{"compound": "monoclinic FePt₂", "space_group": "#12", "method": "r2SCAN meta-GGA", "site-resolved magnetic moment (Fe) [Bohr magnetons]": 3.41}
{"compound": "trigonal Rb₃Li₂UBr₉", "space_group": "#164", "method": "r2SCAN+U", "site-resolved magnetic moment (U) [Bohr magnetons]": 1.96}
{"compound": "MgRh2Bi", "space_group": "Fm-3m", "method": "r2SCAN meta-GGA", "site-resolved magnetic moment (Rh) [Bohr magnetons]": 0.43}
{"compound": "trigonal Pa₃TeBr₇", "space_group": "#156", "method": "r2SCAN+rVV10", "site-resolved magnetic moment (Pa) [Bohr magnetons]": 1.34, "site-resolved magnetic moment (Te) [Bohr magnetons]": -0.04}
{"compound": "monoclinic RbFeCrF₆", "space_group": "#5", "method": "r2SCAN+U", "site-resolved magnetic moment (Fe) [Bohr magnetons]": 3.50, "site-resolved magnetic moment (Cr) [Bohr magnetons]": 2.41}
{"compound": "tetragonal Li₂CeCmMo₄O₁₆", "space_group": "#81", "method": "r2SCAN+U", "site-resolved magnetic moment (Ce) [Bohr magnetons]": 0.94, "Cm magnetic moment [Bohr magnetons]": 6.47}
{"compound": "tetragonal Fe₃Ru", "space_group": "#123", "method": "r2SCAN meta-GGA", "site-resolved magnetic moment (Ru) [Bohr magnetons]": 0.54}
{"compound": "orthorhombic Ti₅CrCo₆", "space_group": "#65", "method": "r2SCAN meta-GGA", "site-resolved magnetic moment (Cr) [Bohr magnetons]": 2.74}
{"compound": "trigonal Ba₃Sc₂PuO₉", "space_group": "#164", "method": "r2SCAN meta-GGA", "site-resolved magnetic moment (Pu) [Bohr magnetons]": 2.03}
{"compound": "CeSI", "space_group": "Pbca", "method": "r2SCAN+rVV10", "site-resolved magnetic moment (Ce) [Bohr magnetons]": 0.99}
{"compound": "orthorhombic Mn₅Co₆Ge", "space_group": "#71", "method": "r2SCAN meta-GGA", "site-resolved magnetic moment (Ge) [Bohr magnetons]": -0.08}
{"compound": "orthorhombic VMnRhIr", "space_group": "#47", "method": "r2SCAN meta-GGA", "site-resolved magnetic moment (V) [Bohr magnetons]": -1.19, "site-resolved magnetic moment (Mn) [Bohr magnetons]": 3.34, "site-resolved magnetic moment (Ir) [Bohr magnetons]": 0.05}
{"compound": "Hf3Fe8Sn", "space_group": "R3m", "method": "r2SCAN meta-GGA", "site-resolved magnetic moment (Sn) [Bohr magnetons]": -0.04}
{"compound": "rhombohedral K₄CeBi₃S₈", "space_group": "#166", "method": "r2SCAN+rVV10", "site-resolved magnetic moment (Ce) [Bohr magnetons]": 0.99}
{"compound": "cubic Co₂₁Ge₂B₆", "space_group": "#225", "method": "r2SCAN meta-GGA", "site-resolved magnetic moment (Ge) [Bohr magnetons]": -0.03, "site-resolved magnetic moment (B) [Bohr magnetons]": -0.09}
{"compound": "Eu5Mn2O12", "space_group": "C2/m", "method": "r2SCAN meta-GGA", "site-resolved magnetic moment (Mn) [Bohr magnetons]": 2.47}
{"compound": "tetragonal GdCo₂SiP", "space_group": "#107", "method": "r2SCAN meta-GGA", "site-resolved magnetic moment (Gd) [Bohr magnetons]": 7.02, "site-resolved magnetic moment (Co) [Bohr magnetons]": 0.71, "site-resolved magnetic moment (Si) [Bohr magnetons]": -0.03}
{"compound": "FeIrGa", "space_group": "P-62m", "method": "r2SCAN meta-GGA", "site-resolved magnetic moment (Fe) [Bohr magnetons]": 3.22, "site-resolved magnetic moment (Ga) [Bohr magnetons]": -0.04}
{"compound": "pyrochlore Yb₂Ti₂O₇", "method": "r2SCAN meta-GGA", "site-resolved magnetic moment (Yb) [Bohr magnetons]": 0.90, "experiment": "ordered moment 0.87 μB (for Yb, neutron powder diffraction)"}
{"compound": "monoclinic Cs₃NbBr₇", "space_group": "#8", "method": "r2SCAN+rVV10", "site-resolved magnetic moment (Nb) [Bohr magnetons]": 0.70}
{"compound": "orthorhombic GdY₂Rh₂PdTl₃", "space_group": "#38", "method": "r2SCAN meta-GGA", "site-resolved magnetic moment (Gd) [Bohr magnetons]": 7.09, "site-resolved magnetic moment (Rh) [Bohr magnetons]": -0.05}
{"compound": "Ba3FeGe5O14", "space_group": "C2", "method": "r2SCAN+U", "site-resolved magnetic moment (Fe) [Bohr magnetons]": 3.50}
{"compound": "orthorhombic Y₃ScCSb₂", "space_group": "#71", "method": "r2SCAN meta-GGA", "site-resolved magnetic moment (Sc) [Bohr magnetons]": 0.19, "site-resolved magnetic moment (C) [Bohr magnetons]": -0.04}
{"compound": "orthorhombic CsRhNp₂S₄", "space_group": "#63", "method": "r2SCAN meta-GGA", "site-resolved magnetic moment (Rh) [Bohr magnetons]": -0.30, "site-resolved magnetic moment (Np) [Bohr magnetons]": 3.45}
{"compound": "monoclinic Na₃MnF₇", "space_group": "#8", "method": "r2SCAN+U", "site-resolved magnetic moment (Mn) [Bohr magnetons]": 2.51}
{"compound": "monoclinic RbLiUSe₃", "space_group": "#11", "method": "r2SCAN+rVV10", "site-resolved magnetic moment (U) [Bohr magnetons]": 1.98}
{"compound": "trigonal CrMnFe", "space_group": "#156", "method": "r2SCAN meta-GGA", "site-resolved magnetic moment (Cr) [Bohr magnetons]": -1.97, "site-resolved magnetic moment (Mn) [Bohr magnetons]": 3.15, "site-resolved magnetic moment (Fe) [Bohr magnetons]": 2.72}
{"compound": "MnPd14Pt", "space_group": "Amm2", "method": "r2SCAN meta-GGA", "site-resolved magnetic moment (Mn) [Bohr magnetons]": 4.22, "site-resolved magnetic moment (Pt) [Bohr magnetons]": 0.46}
{"compound": "orthorhombic WMnRhIr", "space_group": "#47", "method": "r2SCAN meta-GGA", "site-resolved magnetic moment (W) [Bohr magnetons]": -0.63, "site-resolved magnetic moment (Mn) [Bohr magnetons]": 2.99, "site-resolved magnetic moment (Rh) [Bohr magnetons]": -0.09, "site-resolved magnetic moment (Ir) [Bohr magnetons]": -0.07}
{"compound": "Ti3In", "space_group": "Pm-3m", "method": "r2SCAN meta-GGA", "site-resolved magnetic moment (Ti) [Bohr magnetons]": 1.25, "site-resolved magnetic moment (In) [Bohr magnetons]": -0.07}
{"compound": "trigonal SrHgNiF₆", "space_group": "#163", "method": "r2SCAN+U", "site-resolved magnetic moment (Ni) [Bohr magnetons]": 1.75}
{"compound": "tetragonal ScZrAu₂", "space_group": "#123", "method": "r2SCAN meta-GGA", "site-resolved magnetic moment (Zr) [Bohr magnetons]": 0.49}